DFT results

| Compound | Symmetry | System | expt. | Method | Remark | Result |
|---|---|---|---|---|---|---|
| tetragonal NiAlS2 | I-42d | - | - | LDA | - | magnetization M 0.23 Bohr magnetons per atom |
| rhombohedral Ga6N5P | R3 | - | - | DD-RSH-CAM | - | theoretical width of the largest electronic gap close to E_F 2.553 eV; theoretical highest occupied to lowest unoccupied eigenvalue gap 2.553 eV |
| triclinic K2B2S7 | P-1 | neutral sulfur vacancy (site 3 of 4), 44-atom simulation cell, with respect to the elemental phases | - | SevenNet-0 (machine-learned potential) | - | formation energy E_f 0.38 eV |
| tetragonal CaFeB | P4/nmm | neutral calcium vacancy, 24-site supercell | - | SCAN+rVV10 | - | N(E) within ~0.4 eV of E_F 0.495 states/eV per atom; spin polarization ratio near the Fermi energy -39.69 %; total spin moment per cell 9.941 μB; largest atomic spin magnetic moment 1.482 μB |
| hexagonal CaRuO3 | P6322 | sodium-on-calcium substitution, 1 in every 6 substituted | - | MS-PBEl | doubtful: it includes the strain energy of another functional's geometry | substitutional energy 3.16 eV |
| Pt3GeBi5 | P31m | (10-10) surface, 17.1 Å film | - | HSE | doubtful: it includes the strain energy of another functional's geometry | specific surface energy 0.64 J m-2 |
| orthorhombic Y2PdGe(010) surface | Amm2 | d_slab = 3.9 Å | - | r²SCAN | - | mean NN distance 2.695 angstrom; height difference between the highest and lowest nuclei in the film 2.585 angstrom; shortest nearest-neighbor distance 2.609 angstrom |
| Zr4V2C3N3 | P3m1 | neutral N vacancy (next to 6 V), 36-atom cell | - | r²SCAN | - | mean outward NN displacement Δr around the defect 0.251 angstrom; maximum host-atom displacement Δr_max 0.328 angstrom |
| monoclinic Pd7Al3(110) surface | C2/m | d_slab = 15.4 Å | - | r²SCAN | - | E_vac − E_F 4.59 eV |
| orthorhombic CsAgSe4 | P212121 | - | band gap 1.63 eV (optical diffuse reflectance) | DD-RSH-CAM | - | theoretical width of the largest electronic gap close to E_F 2.476 eV; theoretical highest occupied to lowest unoccupied eigenvalue gap 2.476 eV |
| monoclinic Li4Ca2MgSi2N6 | C2/m | lead-on-lithium substitution, 1 in every 12 substituted | - | HSE | - | cell length a 6.306 angstrom; lattice parameter b 9.760 angstrom; lattice parameter c 5.688 angstrom; mean distance between the dopant and its 7 nearest neighbours 2.618 angstrom; change in cell volume per atom 8.370 % |
| triclinic HfZr5C5 | P-1 | neutral interstitial nitrogen atom, 33-atom simulation cell, with respect to the elemental phases | - | PET-OMat-S (machine-learned potential) | - | formation energy E_f -4.10 eV |